{"formula": "ordered CsVBr2.5Cl0.5", "sg": "Amm2", "xc": "PET-OMat-S (machine-learned potential)", "remark": "not the ground state; without LO-TO splitting", "highest zone-center phonon [cm-1]": 279}
{"formula": "rock salt yttrium nitride", "xc": "DFT (PBEsol)", "remark": "without LO-TO splitting", "highest zone-center phonon [cm-1]": 182}
{"formula": "GaPd", "sg": "Pm-3m", "xc": "DFT (PBEsol)", "remark": "without LO-TO splitting", "highest zone-center phonon [cm-1]": 156}
{"formula": "ordered Cs1.5K0.5LiP", "sg": "Pm", "case": "shear strain of +3.38% between the [001] and [010] directions", "xc": "DFT (PBEsol)", "remark": "without LO-TO splitting", "highest zone-center phonon [cm-1]": 509}
{"formula": "Zr3Sc3Ru2Pt4", "sg": "I4/mmm", "xc": "MACE-MPA-0 (machine-learned potential)", "remark": "without LO-TO splitting", "highest zone-center phonon [cm-1]": 233}
{"formula": "ordered Sn0.1Si0.9", "sg": "I-4", "xc": "DFT (PBEsol)", "remark": "without LO-TO splitting", "highest zone-center phonon [cm-1]": 497}
{"formula": "ordered Ba2PCl0.5Br0.5", "sg": "P2/m", "xc": "DFT (r2SCAN)", "remark": "without LO-TO splitting", "highest zone-center phonon [cm-1]": 235}
{"formula": "BePbS4Zn2", "sg": "I-42m", "case": "cell parameters taken from BeHgZn2S4", "xc": "PET-OMat-S (machine-learned potential)", "remark": "without LO-TO splitting", "highest zone-center phonon [cm-1]": 556}
{"formula": "B4MoY", "sg": "P6/mmm", "xc": "DFT (PBEsol)", "remark": "without LO-TO splitting", "highest zone-center phonon [cm-1]": 742}
{"formula": "ScAlTa2O8", "sg": "Imm2", "xc": "PET-OMat-S (machine-learned potential)", "remark": "without LO-TO splitting", "highest zone-center phonon [cm-1]": 832}
{"formula": "Cl2SeZn2", "sg": "P-3m1", "xc": "HSE06+D3", "remark": "without LO-TO splitting", "highest zone-center phonon [cm-1]": 265}
{"formula": "MoNi2", "sg": "Fd-3m", "xc": "hybrid DFT (HSE06)", "remark": "doubtful: a missing or small moment may come from starting with too little spin, or none; without LO-TO splitting", "highest zone-center phonon [cm-1]": 414}
{"formula": "ordered Cs0.5Rb0.5CaBi", "sg": "P4mm", "xc": "DFT (PBEsol)", "remark": "without LO-TO splitting", "highest zone-center phonon [cm-1]": 184}
{"formula": "Al4NiPdRu4", "sg": "Amm2", "case": "-0.5% [001] uniaxial strain", "xc": "DFT (r2SCAN)", "remark": "without LO-TO splitting", "highest zone-center phonon [cm-1]": 368}
{"formula": "SbNTe", "sg": "P21/c", "case": "+3% biaxial strain in the (001) plane, other dimensions held", "xc": "rVV10", "remark": "without LO-TO splitting", "highest zone-center phonon [cm-1]": 2288}
{"formula": "N6PSbZn4", "sg": "Cm", "xc": "DFT (r2SCAN)", "remark": "without LO-TO splitting", "highest zone-center phonon [cm-1]": 903}
{"formula": "Li4Sb2Sr", "sg": "R-3m", "case": "shear strain of +3% between the [1-100] and [0001] directions", "xc": "DFT (PBEsol)", "remark": "without LO-TO splitting", "highest zone-center phonon [cm-1]": 395}
{"formula": "Heusler Co2MnSb", "sg": "Fm-3m", "case": "pressure: 1.5 GPa", "xc": "DFT-LDA", "remark": "without LO-TO splitting", "highest zone-center phonon [cm-1]": 248}
{"formula": "Cd2CuInS4", "sg": "I-42m", "xc": "DFT (PBEsol)", "remark": "without LO-TO splitting", "highest zone-center phonon [cm-1]": 304}
{"formula": "Co5Ir", "sg": "C2/m", "xc": "DFT (r2SCAN)", "remark": "doubtful; without LO-TO splitting", "highest zone-center phonon [cm-1]": 284}
{"formula": "BiCu2LaO2Se2", "sg": "P4mm", "xc": "DFT (PBEsol)", "remark": "without LO-TO splitting", "highest zone-center phonon [cm-1]": 422}
{"formula": "Cd4SnTe5", "sg": "Immm", "xc": "DFT (r2SCAN)", "remark": "without LO-TO splitting", "highest zone-center phonon [cm-1]": 129}
{"formula": "ordered Ge0.3Si0.7", "sg": "R3m", "case": "under biaxial strain of -0.75% in the (0001) plane", "xc": "DFT (PBEsol)", "remark": "without LO-TO splitting", "highest zone-center phonon [cm-1]": 497, "observed": "Ge0.3Si0.7 (alloy, Fd-3m): highest zone-centre phonon = 499 cm⁻¹ (film, Raman)"}
{"formula": "CuGe2La2Pd", "sg": "P-6m2", "case": "pressure: 3 GPa", "xc": "DFT (PBEsol)", "remark": "without LO-TO splitting", "highest zone-center phonon [cm-1]": 243}
{"formula": "Ag2CdSe3SiTe", "sg": "Cm", "case": "under biaxial strain of +3% in the (100) plane", "xc": "PET-OMAD-S (machine-learned potential)", "remark": "without LO-TO splitting", "highest zone-center phonon [cm-1]": 372}
{"formula": "NaInS", "sg": "Cmcm", "xc": "DFT (r2SCAN)", "remark": "without LO-TO splitting", "highest zone-center phonon [cm-1]": 279}
{"formula": "O6RuScSr2", "sg": "Fm-3m", "case": "cell parameters taken from Ba2ScRuO6", "xc": "DFT (PBEsol)", "remark": "without LO-TO splitting", "highest zone-center phonon [cm-1]": 757}
{"formula": "BiCsRb2", "sg": "Fm-3m", "xc": "PBEsol+D3(BJ)", "remark": "without LO-TO splitting", "highest zone-center phonon [cm-1]": 81}
{"formula": "lonsdaleite germanium", "xc": "GFN1-xTB (tight binding)", "remark": "without LO-TO splitting", "highest zone-center phonon [cm-1]": 232, "observed": "highest zone-centre phonon = 299 cm⁻¹ (4-layer polytype, powder, Raman)"}
{"formula": "ordered Cd0.75Zn0.25Se0.75Te0.25", "sg": "Pm", "xc": "DFT (PBEsol)", "remark": "without LO-TO splitting", "highest zone-center phonon [cm-1]": 211}
{"formula": "lead(II) oxide", "sg": "Pnma", "xc": "DFT-LDA", "remark": "doubtful; without LO-TO splitting", "highest zone-center phonon [cm-1]": 503}
{"formula": "As7Ga2In5", "sg": "R3m", "xc": "PET-OMAD-S (machine-learned potential)", "remark": "without LO-TO splitting", "highest zone-center phonon [cm-1]": 250}